DFT results

Within optPBE-vdW, MgCoCuZn (Pmmm) (at the lattice parameters of MgRhCuZn) is found to have a net spin moment of 0.18 μB per atom. Within MEAM (force field), FeCoMn (Pnma) (+1% [010] uniaxial strain) is found to have a strain-induced change in total energy of 0.761 meV per atom and a uniaxial stress (tension positive) of 2.087 GPa. Within AM05, La3SnN2 (I4/mmm) (pressure: 3 GPa) is found to have a calculated bandgap of 0.00 eV. Within LDA, Li2BeSn (F-43m) (remark: without LO-TO splitting) is found to have a top zone-centre optical mode of 404 cm⁻¹. Within GGA-PBEsol, hexagonal tripotassium bismuthide (P63/mmc) (pressure: 1 GPa) is found to have a V/N of 41.0 Å³ per atom. In experiments on K3Bi (P63/mmc) at ambient pressure, the volume is 45.17 Å³/atom (diffraction). HfTaSi2C4 (P3m1) was studied in HSE, where its calculated bandgap equals 0.00 eV. Within HSE, Gd4SnPTe2 (P2/m) is found to have a net spin moment of 3.54 μB per atom. SrMg2NiF8 (P2/m) (ferromagnetic alignment) was studied in rVV10+U, where its calculated bandgap equals 5.55 eV.